Relaxed structures from a DFT study of P on Te's site in ZnTe (F-43m)

They can include metastable forms, forms that only their symmetry keeps from distorting, and reference structures, such as a clean host or a free molecule. Many lattices were held, and may come from another functional.

A supercell with the defect (1 P, 31 Te and 32 Zn atoms, charge -1), relaxed in r2SCAN:
64
Lattice="0 12.228 0 -12.228 0 0 0 0 12.228" pbc="T T T"
Zn -6.141 0.002 0.003
Zn -3.037 3.055 0.001
Zn -6.135 6.093 0.016
Zn 0 6.088 0.004
Zn -9.173 9.193 0.003
Zn -3.039 9.189 0.015
Zn -12.046 0.184 0.186
Zn -9.361 2.871 0.191
P -10.7 1.53 1.527
Te -4.585 1.532 1.526
Te -1.49 4.549 1.544
Te -7.678 4.551 1.509
Te -10.697 7.644 1.527
Te -4.584 7.646 1.527
Te -7.68 10.741 1.545
Te -1.49 10.739 1.508
Zn -9.362 0.185 2.875
Zn -12.049 2.865 2.874
Zn -3.04 6.092 3.043
Zn -6.139 9.19 3.046
Zn -3.038 -0.001 3.056
Zn -6.14 3.057 3.058
Zn -9.174 6.088 3.06
Zn -0.002 9.192 3.056
Te -7.678 1.513 4.545
Te -1.491 1.545 4.547
Te -10.716 4.548 4.545
Te -10.68 10.737 4.546
Te -4.583 4.584 4.579
Te -7.646 7.644 4.58
Te -1.522 7.643 4.578
Te -4.585 10.706 4.579
Zn -6.137 0.012 6.096
Zn -3.04 3.041 6.095
Zn -9.172 3.055 6.091
Zn -12.216 6.091 6.094
Zn -6.117 6.11 6.114
Zn -9.188 9.188 6.097
Zn -3.055 9.173 6.112
Zn -12.227 12.226 6.093
Te -10.696 1.53 7.64
Te -4.584 1.53 7.641
Te -7.644 4.583 7.641
Te -1.522 4.582 7.639
Te -10.698 7.642 7.641
Te -4.582 7.645 7.641
Te -7.645 10.705 7.64
Te -1.521 10.706 7.641
Zn -3.039 0.011 9.193
Zn -6.136 3.041 9.194
Zn -0.001 3.053 9.195
Zn -9.185 6.091 9.194
Zn -3.055 6.109 9.175
Zn -12.216 9.187 9.193
Zn -6.118 9.173 9.176
Zn -9.174 12.226 9.196
Te -7.68 1.549 10.736
Te -1.49 1.513 10.734
Te -10.68 4.549 10.735
Te -4.584 4.584 10.701
Te -7.644 7.644 10.702
Te -1.522 7.644 10.703
Te -10.716 10.738 10.735
Te -4.584 10.707 10.703

A supercell with the defect (1 P, 107 Te and 108 Zn atoms, charge -1), relaxed in r2SCAN:
216
Lattice="0 18.342 0 -18.342 0 0 0 0 18.342" pbc="T T T"
Zn -6.106 0.006 0.006
Zn -9.18 3.049 0.009
Zn -12.263 6.079 0.016
Zn -6.11 6.111 0.001
Zn -15.292 9.162 0.01
Zn -9.179 9.162 0.009
Zn -3.053 9.167 0.001
Zn -18.335 12.236 0.006
Zn -12.231 12.232 0.001
Zn -6.108 12.234 0.005
Zn -9.175 15.29 0.001
Zn -3.026 15.316 0.013
Zn -18.158 0.188 0.183
Zn -15.479 2.866 0.191
P -16.821 1.526 1.527
Te -10.715 1.529 1.529
Te -4.572 1.529 1.526
Te -13.802 4.542 1.512
Te -1.489 4.543 1.544
Te -7.642 4.584 1.529
Te -16.814 7.628 1.529
Te -10.713 7.629 1.527
Te -4.573 7.631 1.531
Te -13.758 10.7 1.529
Te -7.643 10.7 1.529
Te -1.525 10.7 1.528
Te -16.813 13.771 1.527
Te -10.712 13.77 1.531
Te -4.573 13.769 1.525
Te -7.642 16.817 1.529
Te -13.802 16.857 1.546
Te -1.488 16.855 1.508
Zn -15.483 0.188 2.869
Zn -18.162 2.864 2.867
Zn -6.105 3.05 3.049
Zn -3.026 6.08 3.042
Zn -18.334 9.162 3.05
Zn -12.264 15.318 3.041
Zn -9.18 0.008 3.05
Zn -12.262 3.061 3.061
Zn -15.284 6.08 3.062
Zn -9.175 6.11 3.058
Zn -12.232 9.166 3.058
Zn -6.107 9.165 3.052
Zn -15.292 12.238 3.05
Zn -9.178 12.236 3.052
Zn -3.053 12.233 3.057
Zn -6.11 15.289 3.057
Zn -0.004 15.317 3.057
Zn -3.026 18.34 3.057
Te -13.801 1.51 4.542
Te -1.489 1.545 4.544
Te -16.833 4.54 4.542
Te -16.797 16.854 4.543
Te -7.642 1.529 4.583
Te -10.705 4.582 4.582
Te -4.58 4.581 4.58
Te -13.76 7.637 4.582
Te -7.641 7.642 4.584
Te -1.524 7.635 4.579
Te -16.812 10.7 4.583
Te -10.701 10.701 4.584
Te -4.583 10.699 4.583
Te -13.761 13.764 4.581
Te -7.643 13.759 4.584
Te -1.524 13.762 4.582
Te -10.707 16.818 4.58
Te -4.58 16.818 4.581
Zn -12.263 0.013 6.081
Zn -6.109 0.001 6.11
Zn -3.027 3.043 6.082
Zn -15.282 3.059 6.08
Zn -9.174 3.057 6.11
Zn -18.327 6.08 6.081
Zn -12.23 6.112 6.112
Zn -6.107 6.108 6.107
Zn -15.284 9.167 6.11
Zn -9.171 9.171 6.112
Zn -3.049 9.164 6.106
Zn -12.234 12.235 6.108
Zn -6.112 12.229 6.111
Zn 0.001 12.233 6.11
Zn -15.3 15.317 6.081
Zn -9.177 15.294 6.107
Zn -3.054 15.288 6.111
Zn -0.003 18.339 6.08
Te -16.813 1.528 7.627
Te -10.713 1.526 7.628
Te -4.573 1.532 7.63
Te -13.759 4.582 7.636
Te -7.641 4.585 7.641
Te -1.524 4.581 7.635
Te -16.815 7.629 7.629
Te -10.698 7.643 7.643
Te -4.582 7.641 7.64
Te -13.757 10.701 7.641
Te -7.641 10.701 7.642
Te -1.525 10.698 7.64
Te -16.81 13.769 7.631
Te -10.7 13.76 7.641
Te -4.584 13.758 7.642
Te -13.762 16.818 7.636
Te -7.643 16.817 7.64
Te -1.524 16.817 7.637
Zn -15.291 0.008 9.163
Zn -9.179 0.008 9.163
Zn -3.052 0.001 9.167
Zn -18.334 3.05 9.161
Zn -12.231 3.057 9.167
Zn -6.107 3.052 9.164
Zn -15.284 6.11 9.167
Zn -9.171 6.112 9.172
Zn -3.049 6.107 9.165
Zn -18.334 9.163 9.163
Zn -12.23 9.171 9.172
Zn -6.111 9.17 9.17
Zn -15.289 12.235 9.165
Zn -9.172 12.23 9.17
Zn -3.053 12.229 9.17
Zn -12.234 15.293 9.165
Zn -6.113 15.289 9.17
Zn 0.001 15.29 9.167
Te -13.758 1.529 10.7
Te -7.643 1.53 10.699
Te -1.525 1.529 10.699
Te -16.812 4.583 10.7
Te -10.701 4.584 10.701
Te -4.583 4.584 10.698
Te -13.757 7.641 10.701
Te -7.641 7.643 10.7
Te -1.525 7.641 10.698
Te -16.812 10.699 10.699
Te -10.699 10.7 10.7
Te -4.583 10.7 10.699
Te -13.757 13.759 10.699
Te -7.641 13.758 10.699
Te -1.525 13.759 10.7
Te -16.812 16.816 10.7
Te -10.7 16.817 10.698
Te -4.583 16.816 10.7
Zn -18.336 0.006 12.236
Zn -12.231 0.001 12.233
Zn -6.108 0.005 12.234
Zn -15.292 3.049 12.238
Zn -9.179 3.051 12.237
Zn -3.053 3.057 12.232
Zn -12.235 6.106 12.236
Zn -6.113 6.111 12.23
Zn 0.001 6.11 12.233
Zn -15.29 9.163 12.237
Zn -9.172 9.169 12.231
Zn -3.053 9.17 12.228
Zn -18.336 12.234 12.234
Zn -12.23 12.229 12.23
Zn -6.112 12.23 12.23
Zn -15.285 15.288 12.233
Zn -9.171 15.288 12.229
Zn -3.051 15.291 12.233
Te -16.813 1.527 13.77
Te -10.713 1.532 13.771
Te -4.574 1.526 13.768
Te -13.762 4.581 13.764
Te -7.644 4.584 13.759
Te -1.525 4.582 13.761
Te -16.811 7.63 13.77
Te -10.701 7.64 13.76
Te -4.584 7.643 13.756
Te -13.757 10.698 13.759
Te -7.641 10.7 13.757
Te -1.525 10.7 13.758
Te -16.816 13.769 13.769
Te -10.698 13.757 13.757
Te -4.583 13.759 13.758
Te -13.758 16.817 13.761
Te -7.641 16.816 13.758
Te -1.525 16.817 13.762
Zn -9.175 0 15.29
Zn -3.027 0.011 15.317
Zn -12.264 3.042 15.32
Zn -6.11 3.057 15.288
Zn -0.004 3.057 15.316
Zn -15.302 6.08 15.319
Zn -9.178 6.106 15.295
Zn -3.054 6.112 15.287
Zn -12.235 9.163 15.295
Zn -6.113 9.17 15.289
Zn 0.001 9.167 15.291
Zn -15.284 12.232 15.289
Zn -9.172 12.228 15.289
Zn -3.051 12.233 15.29
Zn -18.328 15.317 15.317
Zn -12.229 15.287 15.288
Zn -6.109 15.29 15.29
Zn -15.282 18.337 15.317
Te -7.642 1.529 16.816
Te -10.707 4.579 16.819
Te -4.582 4.584 16.815
Te -13.762 7.634 16.819
Te -7.644 7.641 16.816
Te -1.525 7.638 16.817
Te -16.812 10.699 16.816
Te -10.701 10.698 16.817
Te -4.583 10.701 16.815
Te -13.759 13.762 16.817
Te -7.642 13.759 16.815
Te -1.524 13.763 16.816
Te -10.705 16.818 16.818
Te -4.58 16.816 16.817
Te -13.802 1.546 16.857
Te -1.49 1.511 16.852
Te -16.798 4.542 16.856
Te -16.832 16.855 16.854
Zn -12.263 -0.001 18.34
Zn -3.027 3.061 18.336
Zn -0.003 6.08 18.34
Zn -15.282 15.317 18.339

A supercell with the defect (1 P, 31 Te and 32 Zn atoms, charge -1), relaxed in HSE06 with r2SCAN's correction to the forces for the k-mesh:
64
Lattice="0 12.2754 0 -12.2754 0 0 0 0 12.2754" pbc="T T T"
Zn -6.162 0 0.002
Zn -3.047 3.066 0.003
Zn -6.159 6.117 0.015
Zn -0.001 6.114 0.002
Zn -9.21 9.227 0.003
Zn -3.05 9.226 0.016
Zn -12.092 0.183 0.184
Zn -9.39 2.886 0.184
P -10.738 1.537 1.532
Te -4.602 1.536 1.533
Te -7.706 4.57 1.515
Te -10.741 7.673 1.534
Te -4.602 7.674 1.533
Te -7.706 10.778 1.55
Te -1.497 10.779 1.516
Te -1.497 4.569 1.55
Zn -9.389 0.182 2.886
Zn -12.093 2.885 2.887
Zn -3.048 -0.001 3.07
Zn -6.162 3.067 3.07
Zn -9.209 6.113 3.07
Zn -3.051 6.116 3.056
Zn -6.159 9.225 3.057
Zn -0.002 9.228 3.071
Te -7.706 1.518 4.566
Te -1.497 1.553 4.566
Te -10.757 4.569 4.566
Te -4.601 4.601 4.597
Te -7.675 7.675 4.597
Te -1.53 7.672 4.598
Te -4.603 10.746 4.598
Te -10.723 10.779 4.565
Zn -6.159 0.012 6.12
Zn -9.21 3.065 6.116
Zn -3.051 3.053 6.119
Zn -12.264 6.116 6.12
Zn -6.144 6.132 6.135
Zn -9.223 9.225 6.119
Zn -3.069 9.207 6.137
Zn -0.002 12.273 6.117
Te -10.741 1.535 7.671
Te -4.602 1.536 7.67
Te -7.676 4.6 7.671
Te -1.53 4.601 7.67
Te -10.74 7.674 7.67
Te -4.604 7.673 7.671
Te -7.676 10.746 7.67
Te -1.53 10.746 7.672
Zn -9.209 -0.001 9.231
Zn -3.051 0.012 9.228
Zn -6.159 3.053 9.228
Zn -0.002 3.067 9.231
Zn -9.222 6.116 9.228
Zn -3.069 6.132 9.212
Zn -12.264 9.225 9.228
Zn -6.144 9.208 9.212
Te -4.603 4.6 10.744
Te -7.676 7.672 10.744
Te -1.529 7.675 10.743
Te -4.601 10.747 10.743
Te -1.497 1.518 10.775
Te -7.706 1.554 10.775
Te -10.722 4.569 10.775
Te -10.757 10.778 10.775

A supercell with the defect (1 P, 31 Te and 32 Zn atoms, charge -1), relaxed in PBEsol with r2SCAN's correction to the forces for the k-mesh:
64
Lattice="0 12.1413 0 -12.1413 0 0 0 0 12.1413" pbc="T T T"
Zn -6.095 -0.001 0.003
Zn -3.015 3.031 0.004
Zn -6.092 6.049 0.017
Zn -0.002 6.047 0.003
Zn -9.11 9.125 0.004
Zn -3.018 9.124 0.016
Zn -11.961 0.181 0.18
Zn -9.288 2.854 0.181
P -10.621 1.52 1.515
Te -4.552 1.519 1.517
Te -7.626 4.516 1.496
Te -1.478 4.516 1.536
Te -10.623 7.589 1.517
Te -4.551 7.591 1.516
Te -7.626 10.663 1.536
Te -1.475 10.666 1.493
Zn -9.286 0.18 2.855
Zn -11.961 2.855 2.855
Zn -3.013 0 3.036
Zn -6.096 3.033 3.037
Zn -9.109 6.045 3.037
Zn -3.018 6.049 3.024
Zn -6.092 9.123 3.024
Zn -0.001 9.128 3.037
Te -7.625 1.498 4.513
Te -1.476 1.542 4.511
Te -10.643 4.516 4.513
Te -4.552 4.551 4.547
Te -7.591 7.59 4.546
Te -1.511 7.59 4.546
Te -4.551 10.631 4.546
Te -10.6 10.666 4.511
Zn -0.001 -0.001 6.049
Zn -6.091 0.01 6.054
Zn -9.11 3.031 6.05
Zn -3.018 3.02 6.052
Zn -12.131 6.05 6.053
Zn -6.076 6.066 6.07
Zn -9.122 9.123 6.052
Zn -3.035 9.107 6.069
Te -10.623 1.519 7.587
Te -4.552 1.52 7.586
Te -7.592 4.55 7.587
Te -1.512 4.55 7.586
Te -10.622 7.59 7.586
Te -4.552 7.591 7.587
Te -7.592 10.63 7.586
Te -1.511 10.631 7.586
Zn -3.019 0.011 9.126
Zn -6.093 3.019 9.128
Zn -0.003 3.033 9.13
Zn -9.123 6.048 9.127
Zn -3.036 6.065 9.112
Zn -12.131 9.123 9.126
Zn -6.078 9.107 9.113
Zn -9.109 12.139 9.13
Te -4.552 4.549 10.628
Te -7.592 7.588 10.628
Te -1.512 7.59 10.626
Te -4.551 10.63 10.627
Te -7.626 1.539 10.661
Te -1.478 1.498 10.661
Te -10.603 4.516 10.661
Te -10.643 10.663 10.66
